PET-OMat-S (machine-learned potential) run on Rb2MnTe2 (Ibam), -0.75% biaxial strain in the (001) plane finished: volume = 40.5 Å³ per atom; vs measured: unstrained Rb2MnTe2 (Ibam): volume = 39.08 Å³/atom (diffraction)